Fe3S4 (R-3m): calculated and measured properties

Volume: calculated: rVV10 15.15 Å³/atom | lab: 17.13 Å³/atom (diffraction)
Lattice constant c: calculated: rVV10 34.34 Å | lab: 34.5 Å (diffraction); 34.51 Å (trigonal R-3m)
Lattice constant a: calculated: rVV10 3.271 Å | lab: 3.47 Å (smythite)